HSE06@PBE predicts that the HInO2 (100) surface in Pmn21, orthorhombic (8.2 Å film) has an electron affinity (EA) of 4.42 eV. DFT (r2SCAN) predicts that the ordered Mg0.2Zn0.8O (100) surface in C2/m, monoclinic (4.3 Å film) has an electron affinity (EA) of 4.87 eV. Experiment gives Mg0.2Zn0.8O (P63mc) an electron affinity of 3.7 eV (film, UPS and UV-vis Tauc gap). DFT-PBE predicts that the (010) surface of Li2TaNbO6 in Amm2 (13.3 Å film) has an electron affinity (EA) of 4.30 eV. DFT (LDA) predicts that a 2D form of ordered Bi2S1.5Te1.5 in C2/m, monoclinic (1 layer) has an electron affinity (EA) of 5.04 eV. revTPSS gives a thin (100)-oriented layer of HfO2 (about 9 Å thick, with Sn for the outermost Hf) an electron affinity (EA) of 4.85 eV. DFT-PBE gives the (001) surface of YNbO4 in P2/c (10.5 Å film) an electron affinity (EA) of 3.48 eV. r2SCAN+rVV10 predicts that the (11-20) surface of AlBNSb in P3m1 (3.4 Å film) has an electron affinity (EA) of 3.05 eV. DFT (LDA) gives the tetragonal BaO2 (001) surface (6.9 Å film) an electron affinity (EA) of 2.37 eV. hybrid DFT (HSE06) gives a (110) film of SiO2 (about 12 Å thick) an electron affinity (EA) of 3.45 eV. DFT (r2SCAN) predicts that a 2D form of GeSe has an electron affinity (EA) of 3.35 eV. DFT (LDA) predicts that the (11-20) surface of Al2AsP in P3m1 (9.8 Å film) has an electron affinity (EA) of 4.14 eV. DFT-PBEsol gives the ordered In0.75Ga0.25N (11-20) surface in R3m, rhombohedral (3.4 Å film) an electron affinity (EA) of 4.26 eV. rev-vdW-DF2 predicts that a 2D form of ordered In0.25Ga0.75Se in Cm, monoclinic (1 layer) (remark: doubtful) has an electron affinity (EA) of 4.34 eV. HSE06@PBE predicts that the ordered AlP0.5Sb0.5 (11-20) surface in R3m, rhombohedral (4.1 Å film) has an electron affinity (EA) of 3.38 eV. PBE+D3(BJ) predicts that a 2D form of TiS3 in P21/m, monoclinic (1 layer) has an electron affinity (EA) of 5.09 eV. LAK predicts that a thin (100)-oriented layer of ZrO2 (about 9 Å thick) has an electron affinity (EA) of 2.05 eV. DFT-PBEsol predicts that the (001) surface of Ba2ZnO3 in C2/c (6.2 Å film) has an electron affinity (EA) of 1.88 eV. PBE0@PBE predicts that the ordered Ba0.5Ca0.5F2 (11-20) surface in R-3m, rhombohedral (4.1 Å film) has an electron affinity (EA) of 0.59 eV. r2SCAN+rVV10 predicts that a 2D form of MnBi2Te4 in R-3m, rhombohedral (2 layers) has an electron affinity (EA) of 3.98 eV. PBE+D3 gives a 2D form of Sb2Te3 in R-3m, rhombohedral (3 layers) an electron affinity (EA) of 4.29 eV. DFT-PBEsol gives the AlBN2 (010) surface in Pmc21, orthorhombic (10.1 Å film) an electron affinity (EA) of 3.12 eV. HSE06@PBE predicts that the InAlO3 (11-20) surface in R3m, rhombohedral (9.7 Å film) has an electron affinity (EA) of 4.00 eV. vdW-DF-cx predicts that the RbSn3 (0001) surface in P63/mmc, hexagonal (5.4 Å film) has an electron affinity (EA) of 2.68 eV. DFT (LDA) predicts that a 2D form of 1T-HfSe2 in P-3m1, trigonal (2 layers) has an electron affinity (EA) of 5.35 eV.